crystal & space group & system & theory & remark & result & measured \\
\hline
thermally activated atomic layer deposition of NiSi on (111)-oriented, Ni/Si-terminated NiSi via alternating pulses of Ni(tmeda)Cl2 (first) and SiH3Cl (second) & - & doses: 10 Pa for 2 s then 100 Pa for 10 s, with 5 s purges, tmeda: tetramethylethylenediamine & a mean-field microkinetic model on rev-vdW-DF2 (worse than guessing on published processes) & this model missed its lab check; growth from the precursor alone may be false; the model has no sink for the precursor's carbon, so any that stays limits growth; some by-products' volatility is assumed; rests on which adsorbates are assumed to crowd each other; a dose's limit may be the assumed depth at some temperatures & lowest temperature of the ALD window (scanned from 50 to 400 °C) 300 °C & - \\
O at the (11-21)[1-100] symmetric tilt grain boundary in hcp Ru & - & substituting for Ru 0.9 Å from the boundary plane, one solute atom per 0.84 nm² & r2SCAN & this method missed its lab check & segregation energy from an interstitial site in bulk Ru (negative if bound) -0.53 eV & - \\
monoclinic (P21/c) ZrO2 with Ce on 6.25% of the cation sites & - & clamped to the polar phase's (111) plane at +2% biaxial strain, in its own lowest orientation, one quasi-random Zr30Ce2O64 cell & PBEsol & not checked against measurements & energy relative to the polar Pca21 film -12.2 meV per formula unit & - \\
cod adsorbed on Ir(211) & - & cod: 1,5-cyclooctadiene & optB88-vdW//rev-vdW-DF2 & the same calculation in rev-vdW-DF2 missed its lab check on binding energies & harmonic free energy of adsorption at 10 Pa (200 °C) -1.73 eV; harmonic free energy of adsorption at 10 Pa (300 °C) -1.43 eV; harmonic free energy of adsorption at 10 Pa (400 °C) -1.14 eV & - \\
interstitial Cu in amorphous Zr41Si11N48 & - & relaxed from the largest voids, mean over sites & RPBE on r²SCAN geometries & the same calculation in r2SCAN missed its lab check; a learned potential made the glass; other atoms move most in some hops; single hops understate the barrier to diffusion & barrier of the easiest single hop 0.56 eV; solution energy at the easiest hop's saddle (against bulk Cu) 1.31 eV & - \\
one calcium atom on an unsupported hexagonal BN monolayer with a 21.8° tilt boundary of five- and seven-membered rings, with B-B bonds & - & - & RPBE on r²SCAN+rVV10 geometries & the same calculation in r2SCAN+rVV10 missed its lab check & binding energy (at its deepest site, against the free atom, positive if bound) 0.11 eV; energy relative to the free atom (at the transition state for passing through) 4.86 eV; energy relative to an adatom on the pristine sheet (at its deepest site) -0.20 eV; energy relative to an adatom on the pristine sheet (at the transition state for passing through) 4.76 eV & - \\
low-density amorphous InGaZnO4 (5.24 g/cm³) & - & O atom (neighbours Ga at 1.89 Å (which has 4 O), In at 2.12 Å (3 O), In at 2.15 Å (5 O); 3.39 Å from the defect) at an O vacancy (charge 0; the missing O was bonded to 2 In and 2 Zn; nearest metals In at 1.5 Å, Zn at 2.3 Å, In at 2.3 Å, Zn at 3.3 Å and Ga at 3.4 Å) & HSE06 ΔSCF on r²SCAN geometries & not checked against measurements; a learned potential made the glass & core-level O 1s binding-energy shift (relative to its element's mean in the defect-free film) -0.21 eV & - \\
zircon-type hafnium silicate & - & P incorporated on the Si sublattice complexed with a H interstitial defect, charge 0, Cs symmetry, local vibrational mode: the 5th highest of 6, in a phonon gap & r2SCAN & - & share of the mode's kinetic energy (on the defect's P) 0.34; share of the mode's kinetic energy (on an O 1.61 Å from the defect's P, the higher in share of 2 such) 0.19; share of the mode's kinetic energy (on an O 1.61 Å from the defect's P, the lower in share of 2 such) 0.18; share of the mode's kinetic energy (on the defect's H) 0.05; angle of the motion from the c axis (for the defect's P) 90 degrees & - \\
amorphous mixed oxide of indium, gallium and zinc in the atomic proportions 1:1:2 & - & Zn atom (bonded to 4 O at 1.96 to 2.06 Å), defect-free, quenched sample 3 & r²SCAN with semicore states & such values missed their lab check; a learned potential made the glass & quadrupole coupling C_Q of ⁶⁷Zn 12.7 MHz & - \\
amorphous SiO2 with a methylated surface, used as a model of SiOCH, having 2.8 Si-CH3 and 1.4 OH per square nanometer & - & reaction O-H* + Ru(cymene)(chd) → O-Ru(chd)(cymene·H)* (Ru(cymene)(chd) = (1,3-cyclohexadiene)(p-cymene)ruthenium) at a full inhibitor layer of acetic acid (bound by AcOH + OH* → C2H3O2* + H2O; 0.7 per nm²), 1.45 nm² cell & ωB97M-V//r²SCAN+rVV10 & not checked against measurements; an unconfirmed saddle; one patch of a glass that a learned potential made; the slab may have a lower form & transition-state energy (relative to the separated reactants) 1.74 eV; activation barrier (from the adsorbed state) 2.63 eV; shift of the transition-state energy by the inhibitor (inhibited less uninhibited surface, each at its best site) 0.71 eV & - \\
aluminum nitride (AlN) & - & C incorporated on the Al sublattice, in its lowest form at each charge & HSE06 & not checked against measurements & transition level above the valence band top at a hydrostatic volume change of +1.5% (+1/0) 3.805 eV; transition level above the valence band top at +2% biaxial strain in the (001) plane (+1/0) 3.352 eV; transition level above the valence band top at -1% strain under uniaxial stress along [100] in the most favourable orientation (+1/0) 3.944 eV; transition level above the valence band top at +1% strain under uniaxial stress along [100] in the most favourable orientation (+1/0) 3.781 eV & - \\
gallium nitride (GaN) & - & N antisite on the Ga site, charge +3, spin 1/2, about Cs symmetry, nucleus: N with 4 Ga at 1.93 to 1.96 Å, 2.98 Å from the atom with the most spin, mean of 2 alike & HSE06 & - & principal ¹⁴N hyperfine value (smallest in size) 1.85 MHz; principal ¹⁴N hyperfine value (middle in size) 1.86 MHz; principal ¹⁴N hyperfine value (largest in size) 8.96 MHz; core-polarization part of the isotropic ¹⁴N hyperfine coupling -2.26 MHz & - \\
clean Mo(110) & - & S atom (bonded to H and C, and to 2 Mo of the surface) of intact adsorbed PhSH, coverage 0.89 per nm² & r²SCAN ΔSCF on r²SCAN+rVV10 geometries & its lab check passed, but had no case like this; at best metastable, as a reacted form is lower & core-level S 2p3/2 binding energy (from the Fermi level, calibrated to one measured line) 164.13 eV & - \\
Ti2AlN & P63/mmc & - & r2SCAN & - & lattice constant a 2.9768 Å; lattice constant c 13.6203 Å & a = 2.999, c = 13.65 Å \\
gaseous GaMe2(NH2)⁻ & - & doublet, anion of: amidodimethylgallium & ωB97X-D3(BJ) & the ion is at best metastable & zero-point energy 2.584 eV & - \\
amorphous InZnO_x (In/Zn = 5/1) & - & H atom (neighbours Zn at 1.72 Å (which has 3 O), In at 2.10 Å (5 O); nearest O at 2.60 and 2.63 Å; H at 1.74 Å) with the most spin in its sphere at an O vacancy holding two H (charge +1; as two H on metals; the missing O was bonded to 4 In and 1 Zn; nearest metals Zn at 1.9 Å, In at 2.4 Å, In at 2.6 Å, In at 2.8 Å and In at 2.8 Å) & r2SCAN & a learned potential made the glass; the structure isn't a minimum in HSE06; this form is never the stable one in HSE06 & net s spin on the atom (in its PAW sphere) 0.157 electrons & - \\
H:Ge(100)-(2×1) with one Ge–H bond per dimer atom & - & ordered monolayer of the alkene C10H20 (Ge-H* + R-CH=CH2 → Ge-CH2CH2R*, R = octyl), 3.13 molecules per nm², 1 per cell & optB88-vdW on rev-vdW-DF2 geometries & not checked against measurements & reaction energy per molecule (from the uncoated surface and the gas, negative if favourable) -2.26 eV & - \\
SiMeCl3 adsorbed on hydroxylated α-Al2O3(0001), with 15.3 bridging OH per nm² & - & coverage 0.73 per nm², intact & HSE06-D3//r²SCAN+rVV10 & not checked against measurements & adsorption energy (negative if bound) -0.65 eV & - \\
interstitial H in amorphous Ga-Zn oxide (Ga:Zn = 1:5) & - & mean over sites, Fermi level at the conduction band minimum, against ½H2 & r2SCAN & a learned potential made the glass; not checked against measurements; some of its traps are shallow in r2SCAN, and may ionise in a larger cell & formation energy (charge -1) 0.63 eV & - \\
bare SnO2 rutile (110) surface & - & surface Sn atom (bonded to 5 O, and to O of the adsorbate; 1.4 Å below the adsorbate-free surface's top heavy atom) beside the adsorbed product of the step MoO2Cl2 → MoO2Cl* + Cl*, coverage 0.78 per nm² & r²SCAN ΔSCF on r²SCAN+rVV10 geometries & its lab check passed, but had no case like this; the product may have lower forms & core-level Sn 3d5/2 binding-energy shift (relative to the substrate's own line) 0.43 eV; initial-state part of the Sn 3d5/2 shift (relative to the substrate's own line) 0.35 eV; final-state (screening) part of the Sn 3d5/2 shift (relative to the substrate's own line) 0.08 eV & - \\
the Σ33 (554)[1-10] symmetric tilt grain boundary in bcc W & - & - & r²SCAN + Landauer transport & this method missed its lab check; may not be converged & specific resistance 1.60 fΩ m²; mean electron reflection probability 57.5 %; Landauer conductance per area 0.3583 ×10¹⁵ S/m² & - \\
silicon (Si) & Fd-3m & ordered alloy with Al substituting for 1 of 16 Si atoms, neutral Si15Al cell of symmetry F-43m, in shear on (111) along [11-2], other stresses relaxed & RPBE & - & true shear stress (at 1.4% shear strain) 0.50 GPa; true shear stress (at 3.5% shear strain) 1.25 GPa; true shear stress (at 7% shear strain) 2.55 GPa; true shear stress (at 10.5% shear strain) 3.81 GPa; true shear stress (at 14% shear strain) 4.95 GPa; true shear stress (at 17.5% shear strain) 5.83 GPa & - \\
surface reaction Mo(NH)(OH)(ads) + H(ads) → Mo(NH)(ads) + H2O(ads) on Mo/N-terminated β-Mo2N(001) & - & - & harmonic transition-state theory on r²SCAN+rVV10//rev-vdW-DF2 & the same calculation in rev-vdW-DF2 missed its lab check on barriers; probably too high; only an estimate, as no saddle converged & log10 of the forward rate constant in s⁻¹ (200 °C, per site at unit coverages) -16.7; log10 of the forward rate constant in s⁻¹ (300 °C, per site at unit coverages) -10.9; log10 of the forward rate constant in s⁻¹ (400 °C, per site at unit coverages) -6.9 & - \\
the reaction CHCCHCO* → CCCHCO* + H* on Si-terminated CoSi2(111) & - & - & harmonic transition-state theory on r²SCAN+rVV10//rev-vdW-DF2 & the same calculation in rev-vdW-DF2 missed its lab check on barriers & log10 of the forward rate constant in s⁻¹ (200 °C) -0.7; log10 of the forward rate constant in s⁻¹ (300 °C) 1.9; log10 of the forward rate constant in s⁻¹ (400 °C) 3.7; log10 of the backward rate constant in s⁻¹ (300 °C, per site at unit coverages) 6.7; log10 of the reaction probability per collision from the gas (300 °C) 0.0 & - \\